formula; symmetry; case; functional; ΔEf [eV atom⁻¹]; measured
PrPt; Pnma; -; MACE-MPA-0 (a learned potential that was trained on PBE), at its own relaxed structure and not DFT's; -1.12; PrPt (Cmcm): formation enthalpy = -206.9 kJ/mol (298 K, high temperature calorimetry)
IrSn₂; Fm3̄m; -; r2SCAN0; -0.41; -
L12 FePd₃; -; -; BLYP; -0.10; formation enthalpy = -63.99 kJ/mol (high-temperature direct synthesis calorimetry)
δ′-LiAl₃; Pm3̄m; -; optB88-vdW; -0.14; -
CuP₂; P2₁/c; -; BLYP; -0.11; formation enthalpy = -121 kJ/mol (298 K)
Ti3AlC2; P63/mmc; -; BEEF-vdW; -0.76; -
KBiSe2; R-3m; -; rVV10; -0.82; -
TlInP₂Se₆; P1̄; -; MS2; -0.28; -
KTP-type TlTiO(PO₄); -; -; revPBE; -2.22; -
monoclinic GaTe; C2/m; cell and ions relaxed in r2SCAN+rVV10; RPA; -0.44; formation enthalpy = -78 kJ/mol (298 K, calorimetry)
C11b MoSi₂; -; -; rev-vdW-DF2; -0.47; formation enthalpy = -31.48 kcal/mol (298 K)
Cd2SnO4; Pbam; -; r2SCANh; -1.54; -
UO₂; Fm3̄m; -; optB88-vdW; -3.60; formation enthalpy = -1085 kJ/mol (uraninite, 298.15 K, combustion calorimetry)
hexagonal ReB₂; -; -; HSE06+D3; -0.52; -
K2CrO4; Pnma; -; MS2; -2.02; formation enthalpy = -1403.7 kJ/mol (298 K)
hexagonal P₄O₁₀; R3c; -; BEEF-vdW, with its ensemble's spread; -1.90; formation enthalpy = -360 kcal/mol for P2O5 (M form, 291 K, from white P, combustion calorimetry)
Ni2MnIn; Fm-3m; -; PBE; -0.08; formation enthalpy = -97.99 kJ/mol (298 K, direct reaction calorimetry)
lawsonite (CaAl₂Si₂O₇(OH)₂·H₂O); Cmcm; -; r²SCAN; -2.57; formation enthalpy = -4879.1 kJ/mol for CaAl2Si2O7(OH)2(H2O), or -2.6615 eV/atom (lawsonite, 298.15 K)
rutile SnO₂; -; -; vdW-DF3-opt2; -1.82; formation enthalpy = -581 kJ/mol (cassiterite, 298 K)
rhombohedral perovskite LaAlO₃; -; -; r2SCAN0; -3.71; formation enthalpy = -3588 kJ/mol for La2Al2O6 (298 K)
CuAl2-type FeGe₂; -; -; PBE0; 0.09; -
Ba2SmInSe5; Cmc21; -; rev-vdW-DF2; -1.68; -
α-GeSe; -; -; r2SCANh; -0.20; formation enthalpy = -50.3 kJ/mol (298.15 K)
BeAl6O10; P21/c; -; PBEsol; -3.06; BeAl6O10 (phase not stated): formation enthalpy = -1342.6 kcal/mol (298 K)